Computed values

Crystal & Space group & experiment & Method & Average volume per atom [Å³ per atom] \\
\hline
L10 FePt & #123 & volume = 13.70 Å³/atom (diffraction) & PBEsol & 13.4 \\
ordered Ga₀.₅Al₀.₅As & #31 & - & PET-OMat-S (machine-learned potential) & 23.7 \\
Hg4TeSe3 & P-43m & - & LDA & 29.5 \\
AlInO₃ & #155 & - & PBE & 10.9 \\
1T-HfSe₂ & - & - & optB88-vdW & 25.6 \\
ilmenite-type NbLiO₃ & - & volume = 11.26 Å³/atom (diffraction) & optB88-vdW & 11.4 \\
TaScGe₄ & #22 & - & MACE-MPA-0 (machine-learned potential) & 16.9 \\
GeCSn14 & F-43m & - & GFN1-xTB (tight binding) & 29.7 \\
Ti₂PbCaO₅S & #38 & - & PBE+U & 15.3 \\
monoclinic NbAlO₄ & #12 & - & PBE & 12.0 \\
ZnCd₃Te₂Se₂ & #35 & - & PBEsol & 29.3 \\
Zn₂MgO₃ & #36 & - & PBE & 12.3 \\
monoclinic NbYO₄ & - & volume = 12.36 Å³/atom (diffraction) & SevenNet-l3i5 (machine-learned potential) & 12.8 \\
Pd₄NiCo₂Fe & #6 & - & PBEsol & 12.8 \\
Hf2SeS3 & Cm & - & PBE+D3(BJ) & 22.3 \\
Ga₃P₂Sb & #44 & - & RPBE & 24.7 \\
Zn₂Hg₃SeTe₄ & #8 & - & r2SCAN & 31.3 \\
alpha-TiNI & Pmmn & volume = 20.68 Å³/atom (diffraction) & PBE+D3(BJ) & 20.4 \\
Ti6V3WSi6 & P312 & - & PBE & 14.7 \\
La₈O₄SeS₇ & #1 & - & PBEsol & 22.2 \\
NiFe₃O₄ & #221 & - & PBE & 9.9 \\
TiCs₂BrICl₄ & #107 & - & PET-OMat-S (machine-learned potential) & 36.4 \\
CsKMnH6 & F-43m & - & MACE-MPA-0 (machine-learned potential) & 17.7 \\
ordered GeS₀.₂₅Te₀.₇₅ & #6 & - & r2SCAN+rVV10 & 26.1 \\
Os & #63 & Os (P63/mmc): volume = 13.99 Å³/atom (diffraction) & PBE & 14.3 \\
CuAg₂Co₉ & #6 & - & PBEsol & 11.6 \\
GePb₃C₃Sn & #156 & - & PBEsol & 20.7 \\
Fe3Ge2 & P-6m2 & - & PET-OMat-S (machine-learned potential) & 13.7 \\
GaIn₂PAs₂ & #44 & - & PET-OMat-S (machine-learned potential) & 26.5 \\
Ga₂InAl₃As₆ & #1 & - & PBEsol & 23.7 \\
SnPb₂S₂Te & #5 & - & PBE & 29.7 \\
ordered GaAs₀.₂₅P₀.₇₅ & #215 & - & GFN1-xTB (tight binding) & 22.8 \\